First-principles data

TiNb2V (space group F-43m) / r²SCAN (remark: doubtful: a missing or small moment may come from starting with too little spin, or none) / lattice constant a: 6.428 Å / volumetric mass density: 7.119 g cm⁻³ / nearest-neighbor distance averaged over all atoms: 2.783 Å / smallest interatomic separation: 2.783 Å
orthorhombic YCuS2 (space group Pnma) / r²SCAN / lattice constant a: 13.43 Å / lattice constant b: 3.946 Å / lattice constant c: 6.249 Å [experimental value: a = 13.453, b = 3.981, c = 6.291 Å (X-ray diffraction, on the paper's own axes)]
orthorhombic Sr5Pd2In (space group Fmmm), Ba on the Sr site (3-fold site), 1 of 20 replaced / r²SCAN / lattice constant a: 11.85 Å / lattice constant b: 11.88 Å / lattice constant c: 15.48 Å / average nearest-neighbor distance at the 3-coordinate dopant site: 3.280 Å / volume change per atom: 0.776 %
Mo6TlS8 (space group R-3), Se substituting for S (3-fold site), 1 in 16 / r²SCAN / lattice constant a: 9.334 Å / lattice constant c: 11.79 Å / average nearest-neighbor distance at the 3-coordinate dopant site: 2.503 Å / volume change per atom: 1.142 %
hexagonal Ti4AlN3 (space group P6_3/mmc) / r²SCAN / lattice constant a: 2.985 Å / lattice constant c: 23.41 Å [experimental value: a = 2.99, c = 23.37 Å]
Sc3InN4 (space group I4/mmm) / r²SCAN / lattice constant a: 4.547 Å / lattice constant c: 9.123 Å / volumetric mass density: 5.382 g cm⁻³ / nearest-neighbor distance averaged over all atoms: 2.248 Å / smallest interatomic separation: 2.203 Å
tetragonal TiTaRu6 (space group P4/mmm), Ni on the Ru site (next to 8 Ru and 4 Ti), 1 of 24 replaced / r²SCAN / lattice constant a: 3.838 Å / lattice constant c: 7.722 Å / average nearest-neighbor distance at the 12-coordinate dopant site: 2.683 Å / volume change per atom: -0.596 %
hexagonal TiPo (space group P6_3/mmc) / r²SCAN / lattice constant a: 3.824 Å / lattice constant c: 7.446 Å [experimental value: a = 3.992, c = 6.569 Å]
Ti4CP2N (space group P-3m1), Sb substituting for P, 1 in 8 / r²SCAN / lattice constant a: 3.181 Å / lattice constant c: 11.55 Å / average nearest-neighbor distance at the 6-coordinate dopant site: 2.654 Å / volume change per atom: 2.250 %
monoclinic KNa2PO3S (space group Cm) / HSE06 / lattice constant a: 7.749 Å / lattice constant b: 7.999 Å / lattice constant c: 5.490 Å
monoclinic GaAl5As5Sb (space group Pm) / r²SCAN / lattice constant a: 7.051 Å / lattice constant b: 4.071 Å / lattice constant c: 9.970 Å
orthorhombic SrAuAg (space group Pnma), La on the Sr site, 1 of 8 replaced / r²SCAN / lattice constant a: 7.584 Å / lattice constant b: 4.720 Å / lattice constant c: 8.321 Å / average nearest-neighbor distance at the 16-coordinate dopant site: 3.528 Å / volume change per atom: -0.256 %
rhombohedral CsRbHCl (space group R3m) / HSE06 / lattice constant a: 4.627 Å / lattice constant c: 22.91 Å / volumetric mass density: 2.990 g cm⁻³ / nearest-neighbor distance averaged over all atoms: 3.211 Å / smallest interatomic separation: 3.151 Å
Sm3InN (space group Pm-3m), Sn substituting for In, 1 in 8 / PBEsol / lattice constant a: 4.910 Å / average nearest-neighbor distance at the 12-coordinate dopant site: 3.462 Å / volume change per atom: -0.136 %
Ca5Au4In (space group P4/mmm), Pt substituting for Au (site 2 of 2), 1 in 16 / r²SCAN / lattice constant a: 3.603 Å / lattice constant c: 18.68 Å / average nearest-neighbor distance at the 8-coordinate dopant site: 3.065 Å / volume change per atom: -0.633 %
orthorhombic Sc2Pd2Ga (space group Immm) / r²SCAN / lattice constant a: 4.289 Å / lattice constant b: 5.473 Å / lattice constant c: 7.702 Å / volumetric mass density: 6.842 g cm⁻³ / nearest-neighbor distance averaged over all atoms: 2.636 Å / smallest interatomic separation: 2.580 Å
tetragonal FeCoAl2 (space group P4/mmm), Ga on the Co site, 1 of 8 replaced / PBEsol / lattice constant a: 4.006 Å / lattice constant c: 2.875 Å / average nearest-neighbor distance at the 8-coordinate dopant site: 2.573 Å / volume change per atom: 1.559 %
monoclinic Hg7Se3Te4 (space group Cm), Ga on the Hg site (site 6 of 7), 1 of 21 replaced / r²SCAN / lattice constant a: 7.862 Å / lattice constant b: 4.535 Å / lattice constant c: 25.87 Å / average nearest-neighbor distance at the 4-coordinate dopant site: 2.544 Å / volume change per atom: -0.411 %
rhombohedral In3Se4 (space group R-3m), Cu on the In site (6-fold site), 1 of 12 replaced / r2SCAN+rVV10 / lattice constant a: 3.966 Å / lattice constant c: 38.13 Å / average nearest-neighbor distance at the 6-coordinate dopant site: 2.722 Å / volume change per atom: -1.456 %
rhombohedral ScBi2InO6 (space group R3), Pb on the Bi site (site 2 of 2), 1 of 8 replaced / r²SCAN / lattice constant a: 5.791 Å / lattice constant c: 14.52 Å / average nearest-neighbor distance at the 6-coordinate dopant site: 2.417 Å / volume change per atom: -0.555 %
orthorhombic Mo5Sn (space group Cmmm) / r²SCAN / lattice constant a: 4.482 Å / lattice constant b: 13.48 Å / lattice constant c: 3.254 Å / volumetric mass density: 10.11 g cm⁻³ / nearest-neighbor distance averaged over all atoms: 2.726 Å / mean bond length at the Mo site for 8-fold coordination: 2.764 Å
rhombohedral Tl3AsSe3 (space group R3m) / r²SCAN / lattice constant a: 10.08 Å / lattice constant c: 7.191 Å / volumetric mass density: 7.284 g cm⁻³ / nearest-neighbor distance averaged over all atoms: 2.733 Å / avg. NN distance (Se): 2.402 Å [experimental value: a = 9.87, c = 7.094 Å (single crystal), density 7.7 g/cm³]
monoclinic Cd5ZnS5Te (space group Cm), In on the Cd site (site 2 of 5), doped with 6.67% indium / r²SCAN / lattice constant a: 15.50 Å / lattice constant b: 4.185 Å / lattice constant c: 9.981 Å / volume change per atom: 0.980 %
Ga5P4Sb (space group Cm), Sn substituting for Ga (site 3 of 5), 1 in 15 / r²SCAN / lattice constant a: 13.20 Å / lattice constant b: 3.980 Å / lattice constant c: 9.750 Å / average nearest-neighbor distance at the 4-coordinate dopant site: 2.638 Å / volume change per atom: 1.903 %
monoclinic Sr2SiCN4 (space group C2/m) / r²SCAN / lattice constant a: 11.32 Å / lattice constant b: 4.014 Å / lattice constant c: 6.721 Å
orthorhombic Sr3Mg4Au4 (space group Immm), Li on the Au site (9-fold site), 1 of 12 replaced / r²SCAN / lattice constant a: 4.361 Å / lattice constant b: 8.315 Å / lattice constant c: 15.38 Å / average nearest-neighbor distance at the 9-coordinate dopant site: 3.112 Å / volume change per atom: 1.245 %
tetragonal Lu2Ni2In (space group P4/mbm) / r²SCAN / lattice constant a: 7.259 Å / lattice constant c: 3.522 Å
monoclinic In3GaTe4 (space group Cm) / r2SCAN+D3(BJ) / lattice constant a: 7.360 Å / lattice constant b: 4.255 Å / lattice constant c: 17.81 Å / volumetric mass density: 5.557 g cm⁻³ / nearest-neighbor distance averaged over all atoms: 2.749 Å / mean bond length at the Te site for 3-fold coordination: 2.805 Å
α2-Ti3Al, Cr on the Al site, 1 of 6 replaced / r²SCAN / lattice constant a: 5.748 Å / lattice constant c: 4.638 Å / average nearest-neighbor distance at the 12-coordinate dopant site: 2.854 Å / volume change per atom: 0.178 %
HfZrO4 (space group I41/amd) / r²SCAN / lattice constant a: 5.063 Å / lattice constant c: 10.12 Å
ZrSe3, sheet / r²SCAN / lattice constant a: 3.779 Å / lattice constant b: 5.485 Å / thickness t measured between outermost atomic centres: 6.213 Å
TaWReS6, sheet / r²SCAN / lattice constant a: 3.205 Å / lattice constant b: 16.62 Å / thickness t measured between outermost atomic centres: 3.171 Å